BaIrPtO6 [P312], +0.5% biaxial strain in the (0001) plane | MACE-MPA-0 (machine-learned potential) | V/N 16.0 Å3/atom
titanium mononitride [I4/mmm] | r2SCAN | V/N 9.5 Å3/atom; vs observed: TiN (Fm-3m): volume 9.51 Å³/atom (diffraction)
Ag2Zn3Tl3 [R32] | PBEsol | density of states N(E) averaged over approximately EF ± 0.2 eV 0.346 states/eV per atom
UCo4Ga [F-43m] | HSE06 | E_form 0.25 eV/atom